Simulation summary

According to r2SCAN, ordered Ge0.75Si0.25 (P-6m2) has a unit cell dimension a of 3.957 angstrom, a unit-cell parameter c of 12.98 angstrom, a density of 4.641 g/cm³, a mean nearest-neighbour (NN) spacing of 2.409 angstrom, a shortest Si–neighbor distance in the first coordination shell of 2.393 angstrom and a first-shell Si bond distance (max.) of 2.415 angstrom.
At the r²SCAN+D3(BJ)-ATM level, HfSnO4 (Pmma) shows a harmonic mean of the directional hole effective masses of 4.014 m0.
At the PBEsol+D3(BJ) level, In5AlP6 (P3m1) shows a harmonic mean of the directional hole effective masses of 0.216 m0, a G_H of 32.78 GPa, a Young's modulus (Voigt–Reuss–Hill average) of 85.48 GPa, an elastic tensor component C11 of 119.0 GPa and an elastic tensor component C12 of 53.72 GPa.
Experimentally, GeS (Pnma) has a volume of 20.48 Å³/atom (diffraction). At the rVV10 level, germanium(II) sulfide (GeS) (Fm-3m) shows a mean atomic volume of 21 Å³/atom.
At the WC level, MnFe2Ni9 (P-3m1) (+0.75% biaxial strain in the (0001) plane) shows an electronic DOS in a window of about ±0.4 eV centered on the Fermi energy of 0.835 states/eV per atom, an electron spin polarization in an energy window around E_F of -33.81 % and a max. atomic spin moment m_s of 3.119 μB.
At the rigid-ion Morse (force field) level, Ba2TiSnO6 (Amm2) (+2.4% uniaxial strain along [100]) (remark: doubtful) shows an energy relative to the unstrained structure of 4.031 meV atom⁻¹ and a longitudinal stress in uniaxial tension (+) or compression (−) of 3.888 GPa.
According to PBE, GeSb2Se4 (I-4m2) has a unit cell dimension a of 5.732 angstrom, a unit-cell parameter c of 11.34 angstrom, a density of 5.636 g/cm³ and a mean nearest-neighbour (NN) spacing of 2.840 angstrom.
Measurements on NbIr3 (Pm-3m) find a density of 18.8 g/cm³ (L12) and a = 3.89 Å (diffraction). At the PBEsol level, NbIr3 (Pm-3m) shows a density of 19.00 g/cm³, a mean nearest-neighbour (NN) spacing of 2.745 angstrom, a unit cell dimension a of 3.882 angstrom and a mean distance d_avg of the 12 nearest atoms from the Ir site of 2.745 angstrom.